{"formula": "cubic La6Co12PdZn4", "sg": "#229", "xc": "GGA-PBE", "magnetic moment [μB/atom]": 0.45}
{"formula": "MoGe2", "sg": "Pnma", "xc": "r²SCAN", "first-shell Ge bond distance (max.) [angstrom]": 3.095}
{"formula": "fcc Co", "experiment": "Debye temperature 410 K (cubic); Co (P63/mmc): transverse speed of sound 3000 m/s; Co (cubic close-packed (fcc), nanocrystalline, Fm-3m): ordered moment 1.8 μB (film, 21.6 nm, for Co, 300 K, SQUID magnetometry); Co (ε, hcp, P63/mmc): shear modulus 77.3 GPa", "xc": "LDA", "mean Fermi speed [10⁵ m/s]": 3.436, "Voigt–Reuss–Hill shear modulus [GPa]": 124.2, "maximum atom-resolved spin moment [Bohr magnetons]": 1.512, "energy with respect to the hexagonal close-packed structure [meV/atom]": 24.10, "shear sound speed (polycrystalline) [km s⁻¹]": 3.568, "elastic Debye temperature θ_D [K]": 549.8}
{"formula": "YScAlN3", "sg": "P3m1", "case": "+2.4% uniaxial strain along [1-100]", "xc": "WC", "calculated minimum direct band gap [eV]": 1.352}
{"formula": "Co3AlSnS2", "sg": "R-3m", "xc": "PET-OMat-S (machine-learned potential)", "lowest optical-branch frequency at the BZ center (negative for an imaginary mode) [cm-1]": 92.21}
{"formula": "monoclinic HfTiO4", "sg": "#12", "experiment": "HfTiO4 (Pbcn): density 7.21 g/cm³", "xc": "GGA-PBEsol", "unit-cell parameter a [angstrom]": 10.75, "unit-cell parameter b [angstrom]": 3.878, "c lattice constant [angstrom]": 7.740, "ρ_calc [g/cm^3]": 6.408, "average nearest-neighbour interatomic distance [angstrom]": 1.960, "interaxial angle β in the conventional cell [degrees]": 111.1}
{"formula": "rhombohedral BiSbTe3", "sg": "#160", "xc": "PBE+D3(BJ)", "unit-cell parameter a [angstrom]": 4.328, "c lattice constant [angstrom]": 30.08, "ρ_calc [g/cm^3]": 7.284, "average nearest-neighbour interatomic distance [angstrom]": 3.063}
{"formula": "tetragonal ScNbO4", "sg": "#115", "xc": "GGA-PBE", "hole effective mass (harmonic mean over directions) [mₑ]": 1.273}
{"formula": "trigonal TiSnS2Se2", "sg": "#156", "case": "-1% (0001) biaxial strain", "xc": "PBE+D3(BJ)", "relative change in the (0001) interplanar spacing [%]": 0.622}
{"formula": "SnSiGe2", "sg": "Cm", "case": "-1% biaxial strain in the (001) plane", "xc": "WC", "elastic strain energy [meV/atom]": 1.855, "mean in-plane stress (negative in compression) [GPa]": -1.228}
{"formula": "rhombohedral Cd2AsI", "sg": "#160", "xc": "PBE+D3(BJ)", "bulk modulus K [GPa]": 27}
{"formula": "Cu3Au-type Mg3In", "xc": "GGA-PBEsol", "DOS within ~0.2 eV of E_F [states/eV per atom]": 0.399, "mean Fermi speed [10⁵ m/s]": 10.41, "unscreened plasma energy averaged over polarisation directions [eV]": 7.954, "product of resistivity and electron mean free path, averaged over directions [10⁻¹⁶ Ω m²]": 9.161}
{"formula": "hexagonal RbAu4Cd6", "sg": "#187", "xc": "vdW-DF", "calculated energy band gap [eV]": 0.00}
{"formula": "trigonal Ge2Ga2Te5", "sg": "#164", "case": "+3% (0001) biaxial strain", "xc": "rev-vdW-DF2", "mean in-plane stress (negative in compression) [GPa]": 1.747}
{"formula": "Li4AgCl5", "sg": "Immm", "xc": "PET-OMat-S (machine-learned potential)", "volume per atom [Å³ per atom]": 18.3}
{"formula": "ZnGeO2", "sg": "P4/nmm", "xc": "HSE06@PBE", "calculated energy band gap [eV]": 2.47}
{"formula": "monoclinic HfSe2", "sg": "#14", "case": "+2% (100) biaxial strain", "experiment": "unstrained HfSe2 (P-3m1): electronic permittivity 7.25 (in the basal plane, FTIR micro-reflectance), refractive index 2.84 (at 589 nm, only one index listed)", "xc": "r²SCAN", "remark": "doubtful", "mean electronic dielectric constant ε_∞": 11.27, "polarization-averaged long-wavelength refractive index": 3.357}
{"formula": "monoclinic InAl3O6", "sg": "#8", "xc": "GGA-PBEsol", "calculated energy band gap [eV]": 3.14}
{"formula": "monoclinic SnGe2SiO8", "sg": "#6", "xc": "GGA-PBEsol", "m_e* [mₑ]": 0.25}
{"formula": "Hf2Ti3N5", "sg": "Immm", "case": "+3% biaxial strain in the (010) plane", "xc": "GGA-PBE", "calculated energy band gap [eV]": 0.00}
{"formula": "InF3", "sg": "R-3c", "experiment": "volume 15.19 Å³/atom (diffraction)", "xc": "PET-MAD-S 1.6+D3(BJ) (machine-learned potential)", "volume per atom [Å³ per atom]": 14.2}
{"formula": "MgCdZnO3", "sg": "P3m1", "xc": "GGA-PBE", "unit-cell parameter a [angstrom]": 3.138, "c lattice constant [angstrom]": 7.793, "ρ_calc [g/cm^3]": 6.251, "average nearest-neighbour interatomic distance [angstrom]": 2.192, "shortest bond length from Mg to its first coordination sphere [angstrom]": 2.150, "first-shell Mg bond distance (max.) [angstrom]": 2.162}
{"formula": "rhombohedral MgBi2TiO6", "sg": "#146", "case": "+0.8% (0001) biaxial strain", "xc": "PET-OMat-S (machine-learned potential)", "elastic strain energy [meV/atom]": 1.425, "mean in-plane stress (negative in compression) [GPa]": 2.180}
{"formula": "elpasolite Rb2NaAlF6", "sg": "#225", "xc": "TPSS", "volume per atom [Å³ per atom]": 14.9}